{"formula": "ordered W0.25Mo0.75Se0.25Te1.75", "sg": "Pm", "case": "2D form, 1-layer", "xc": "PBE+D3(BJ)", "formation energy per atom [eV/atom]": -0.18}
{"formula": "WO3", "sg": "P-421m", "measured": "WO3 (monoclinic, P21/c): band gap = 2.8 eV", "xc": "WC", "calculated largest gap near EF [eV]": 0.959, "calculated energy gap between occupied and unoccupied states [eV]": 0.959}
{"formula": "Ti2AuCu", "sg": "P4mm", "xc": "PET-OMAD-S (machine-learned potential)", "single-crystal elastic constant C44 [GPa]": 96.18, "isotropic Poisson ratio (VRH)": 0.296, "speed of sound (longitudinal, polycrystalline) [km s⁻¹]": 4.848, "polycrystalline shear wave velocity [km s⁻¹]": 2.610, "Debye temperature from elastic constants [K]": 350.9}
{"formula": "CaCl2-type calcium bromide", "sg": "Pnnm", "case": "(001) surface, slab thickness = 6.5 Å", "xc": "optB86b-vdW", "ionization energy [eV]": 6.32}
{"formula": "ordered W0.5Mo0.5Te2", "sg": "P2_1/m", "case": "Sb_Te defect (site 1 of 4), 12.5% Sb-doped", "xc": "PBE+D3(BJ)", "a [angstrom]": 6.311, "length of lattice vector b [angstrom]": 3.460, "lattice parameter c [angstrom]": 13.09, "⟨d⟩ from the doped site to its 3 NNs [angstrom]": 2.748, "change in cell volume per atom [%]": -2.184}
{"formula": "AgAlSSe", "sg": "Cc", "case": "(010) surface, slab thickness = 12.2 Å", "xc": "PBE", "surface energy γ [J m-2]": 0.35}
{"formula": "MnPtAs", "sg": "F-43m", "case": "(110) surface, slab thickness = 4.2 Å", "xc": "PBE", "vacuum work function [eV]": 4.41}
{"formula": "fluorite-type LuH2", "sg": "Fm-3m", "case": "(110) surface, 5.3 Å film", "xc": "r2SCAN", "vacuum work function [eV]": 2.21}
{"formula": "Pd2As", "sg": "P31m", "case": "neutral V_Pd defect (11-fold site), in the arsenic-rich limit, using a cell of 27 atoms", "xc": "r2SCAN", "ΔEf [eV]": -0.02}
{"formula": "Ge3HfSi2N8", "sg": "C2", "xc": "PBE", "remark": "doubtful: it includes the strain energy of another functional's geometry", "mixing enthalpy with respect to C2 Ge3Si3N8 and C2 Ge3Hf3N8 [meV atom⁻¹]": 34.96}
{"formula": "ferroelectric lithium tantalate", "case": "(11-20) surface, slab thickness = 10.4 Å", "xc": "WC", "remark": "doubtful: it includes the strain energy of another functional's geometry", "surface energy γ [J m-2]": 1.34}
{"formula": "zincite (zinc oxide)", "case": "(10-10) surface, slab thickness = 14.2 Å", "measured": "electron affinity = 4.6 eV ((10-10) face)", "xc": "PBE", "CBM depth below vacuum [eV]": 4.98}
{"formula": "monoclinic InGaO3", "sg": "C2/m", "measured": "band gap = 3.3 eV (β-Ga2O3 type, approximate)", "xc": "HSE06@PBE", "calculated VBM–CBM gap [eV]": 3.41}
{"formula": "LiSc", "sg": "P4/nmm", "case": "(100) surface, slab thickness = 4.8 Å", "xc": "PBEsol", "surface energy γ [J m-2]": 0.86}
{"formula": "cinnabar-type HgSe", "sg": "P3121", "case": "(10-10) surface, 6.1 Å film", "xc": "PBEsol", "CBM depth below vacuum [eV]": 4.56}
{"formula": "A15 tungsten", "case": "(111) surface, slab thickness = 5.5 Å", "measured": "W (Im-3m): mean surface energy = 2.9 J/m²", "xc": "spline MEAM (force field)", "surface energy γ [J m-2]": 3.14}